{"formula": "CdZnSi", "sg": "No. 187", "xc": "DFT-PBE", "volume per atom [Å³/atom]": 19.4}
{"formula": "ordered In₀.₅Al₀.₅N", "sg": "No. 156", "case": "P = 15 GPa", "xc": "PBE+D3(BJ)", "volume per atom [Å³/atom]": 12.0}
{"formula": "ordered In₀.₇₅Al₀.₂₅P", "sg": "No. 8", "case": "-0.8% strain applied along the [001] axis", "xc": "DFT-PBE", "elastic strain energy [meV per atom]": 0.530, "uniaxial normal stress (compression negative) [GPa]": -0.740}
{"formula": "RbFe₂In₉", "sg": "No. 65", "xc": "DFT-PBE", "lattice parameter along the a axis [Å]": 9.007, "unit-cell parameter b [Å]": 15.74, "c-axis lattice parameter [Å]": 4.253}
{"formula": "Sr2SnTiO6", "sg": "Pmm2", "xc": "DFT-PBE", "remark": "doubtful: it includes the strain energy of another functional's geometry", "formation energy from the elements [eV atom⁻¹]": -2.63}
{"formula": "GdAlO₃", "sg": "No. 221", "xc": "DFT-PBE", "volume per atom [Å³/atom]": 10.4, "measured": "GdAlO3 (Pnma): volume = 10.38 Å³/atom (295 K, diffraction)"}
{"formula": "fluorite-type PtAl2", "sg": "Fm-3m", "xc": "WC", "remark": "doubtful: it includes the strain energy of another functional's geometry", "formation energy from the elements [eV atom⁻¹]": -0.91, "measured": "formation enthalpy = -252 kJ/mol (quoted from the de Boer and Pretorius compilations)"}
{"formula": "ordered Cd₀.₂₅Zn₀.₇₅O", "sg": "No. 6", "case": "under biaxial strain of +3% in the (001) plane", "xc": "DFT-PBE", "theoretical direct band gap [eV]": 0.215, "measured": "Cd0.25Zn0.75O (alloy, P63mc): band gap = 2.46 eV (film, near-band-edge luminescence)"}
{"formula": "Sr₂NCl", "sg": "No. 166", "case": "under biaxial strain of +1% in the (0001) plane", "xc": "DFT-PBEsol", "lattice parameter along the a axis [Å]": 3.892, "c-axis lattice parameter [Å]": 20.82, "crystal density [g cm⁻³]": 4.099, "average nearest-neighbor distance ⟨dNN⟩ [Å]": 2.734, "shortest Cl–X distance (X in the first shell) [Å]": 3.102, "longest Cl–X distance (X = first-shell neighbor) [Å]": 3.102, "measured": "unstrained Sr2NCl (R-3m): a = 3.889, c = 20.898 Å (powder diffraction)"}
{"formula": "Sr₂ZnH₆", "sg": "No. 139", "xc": "DFT-r2SCAN", "remark": "doubtful", "harmonic mean of the directional hole effective masses [m0]": 0.300}
{"formula": "CdSnS₂", "sg": "No. 140", "xc": "DFT-PBE", "remark": "doubtful: it relaxed to a cell whose proportions differ from the given one's by over 8%", "formation energy from the elements [eV atom⁻¹]": -0.10}
{"formula": "IrCu", "sg": "No. 166", "case": "initial symmetry C2/m", "xc": "DFT-PBEsol", "theoretical energy gap [eV]": 0.00}
{"formula": "ordered Hf₁.₅Ti₁.₅C₂", "sg": "No. 156", "xc": "r2SCAN+rVV10", "remark": "doubtful", "density of states within about 0.2 eV of the Fermi energy [states/eV per atom]": 0.279}
{"formula": "Y₂FeAl₃", "sg": "No. 166", "xc": "PET-OMat-S (machine-learned potential)", "formation energy from the elements [eV atom⁻¹]": -0.41}
{"formula": "Ba₂SrTi₃O₉", "sg": "No. 156", "xc": "rigid-ion Morse (force field)", "remark": "doubtful", "Voigt–Reuss–Hill shear modulus [GPa]": 89.52, "Hill-averaged Young's modulus [GPa]": 227.3, "C11 [GPa]": 311.1, "C12 [GPa]": 104.0, "C13 [GPa]": 78.61, "C33 [GPa]": 334.9}
{"formula": "TaNbO5", "sg": "P21/m", "case": "-3% biaxial strain in the (001) plane", "xc": "DFT-PBEsol", "lattice parameter along the a axis [Å]": 3.783, "unit-cell parameter b [Å]": 3.717, "c-axis lattice parameter [Å]": 13.28, "crystal density [g cm⁻³]": 6.293, "average nearest-neighbor distance ⟨dNN⟩ [Å]": 1.900, "shortest O–X distance (X in the first shell) [Å]": 1.862}
{"formula": "TaTiN₂", "sg": "No. 174", "xc": "DFT-PBEsol", "lattice parameter along the a axis [Å]": 5.112, "c-axis lattice parameter [Å]": 5.674, "crystal density [g cm⁻³]": 9.964, "average nearest-neighbor distance ⟨dNN⟩ [Å]": 2.053, "shortest Ti–X distance (X in the first shell) [Å]": 2.106, "longest Ti–X distance (X = first-shell neighbor) [Å]": 2.119}
{"formula": "Pd2CoNiO4", "sg": "P2/m", "case": "-3% uniaxial strain along [001]", "xc": "PET-OMat-S (machine-learned potential)", "volume per atom [Å³/atom]": 10.8}
{"formula": "LiZnH₂", "sg": "No. 123", "xc": "PET-OMAD-S (machine-learned potential)", "compression modulus [GPa]": 49}
{"formula": "MgIn₃", "sg": "No. 123", "case": "initial symmetry P4/mmm", "xc": "MS2", "density of states within about 0.2 eV of the Fermi energy [states/eV per atom]": 0.455}
{"formula": "VNi₃Te₈", "case": "sheet, +0.75% in-plane biaxial strain", "xc": "DFT-PBEsol", "density of states within about 0.2 eV of the Fermi energy [states/eV per atom]": 0.705, "spin polarization near the Fermi level [%]": 18.85, "maximum atom-resolved spin moment [μ_B]": 1.110, "elastic strain energy [meV per atom]": 0.245, "mean normal membrane stress (tension positive) [N/m]": 0.124}
{"formula": "ordered Mg₀.₅Zn₀.₅O", "sg": "No. 156", "case": "P3m1 ordering, 17% unlike pairs", "xc": "r2SCANh+D4", "theoretical energy gap [eV]": 2.74, "measured": "Mg0.5Zn0.5O (alloy, P63mc): band gap = 4.5 eV (film)"}
{"formula": "AuCu₃Sn₄", "sg": "No. 51", "case": "under biaxial strain of -2% in the (001) plane", "xc": "DFT-PBEsol", "volume per atom [Å³/atom]": 19.2}
{"formula": "ordered Hf₀.₅Zr₀.₅O₂", "sg": "No. 65", "case": "under biaxial strain of -3% in the (001) plane", "xc": "SevenNet-l3i5 (machine-learned potential)", "volume per atom [Å³/atom]": 12.5}